Computed values

We ran PET-OMAD-S (machine-learned potential) on tetragonal KHF2 and found that its volume is 13.4 Å³/atom. Experiment gives it a volume of 13.68 Å³/atom (diffraction).
We ran DFT-PBEsol on rhombohedral perovskite KNbO3 (-1.5% biaxial strain in the (0001) plane) and found that its volume is 12.6 Å³/atom. When unstrained KNbO3 (P4mm) is measured, the volume is 12.98 Å³/atom (diffraction).
When SnHgS2 (P-4m2) is calculated with DFT-PBEsol, the volume is 29.1 Å³/atom.
We ran PET-MAD-S 1.6 (machine-learned potential) on trigonal B3AlN4 (P3m1) and found that its volume is 7.0 Å³/atom.
When tetragonal LaC2 (I4/mmm) (at 4 GPa) is calculated with DFT-PBE, the volume is 16.4 Å³/atom. When LaC2 (I4/mmm) at ambient pressure is measured, the volume is 16.95 Å³/atom (diffraction).
We ran DFT (LDA) on hcp Re and found that its volume is 14.3 Å³/atom. As measured, it has a volume of 14.71 Å³/atom (diffraction).
We ran PET-MAD-S 1.6 (machine-learned potential) on tetragonal ordered W0.875Mo0.125 (P-4m2) and found that its volume is 16.1 Å³/atom.
We ran DFT-PBEsol on rhombohedral ordered Ga0.5Al0.5As (R-3m) and found that its volume is 18.5 Å³/atom.